Q: What does r²SCAN give for LuTl (space group No. 221)?
A: The enthalpy of formation is -0.31 eV/atom.

Task: estimate the r2SCAN+U result for BaVF6 (space group No. 2).
Answer: atomic volume 13.9 A^3/atom

Q: What does r²SCAN give for Ti5S8 (space group No. 12)?
A: The enthalpy of formation is -1.61 eV/atom.

Task: estimate the r2SCAN+rVV10 result for ThOF2 (space group No. 141).
Answer: mass density 8.48 g/cm³, energy above the convex hull of competing phases 64 meV/atom and cohesion energy 7.08 eV/atom
As measured, ThOF2 (phase not stated) has a density of 9.1 g/cm³.

Q: What does HSE give for Tl3CdSbO5 (space group P-1)?
A: The computed band gap is 2.44 eV.

Task: estimate the GGA-PBE result for LiMn2VS4 (space group No. 121).
Answer: computed band gap 0.25 eV

Q: What does r²SCAN give for NaGeIrO4 (space group No. 91)?
A: The magnetization M is 0.00 μB per atom.

Task: estimate the r²SCAN result for TmS2 (space group No. 14).
Answer: mass density 6.66 g/cm³ and energy above the convex hull of competing phases 49 meV/atom

Q: What does HSE give for ordered Rb0.8Li0.2Cl (space group No. 83)?
A: The computed minimum direct band gap is 6.38 eV.

Task: estimate the r2SCAN+rVV10 result for carobbiite (KF).
Answer: enthalpy of formation -2.97 eV/atom
In experiments on it, the formation enthalpy is -568.7 kJ/mol (298 K, thermochemical table).

Task: estimate the a test of r2SCAN+U's magnetic order (no splitting calculated) result for BaNiF4 (space group No. 36).
Answer: HSE06-calculated average altermagnetic (AM) splitting of opposite-spin bands 0.000 eV

Task: estimate the r²SCAN result for Lu5Se4 (space group R-3m).
Answer: largest atom-resolved magnetic moment 0.06 Bohr magnetons, saturation magnetic polarisation Js 0.02 T and Fermi-level spin polarization magnitude 1 %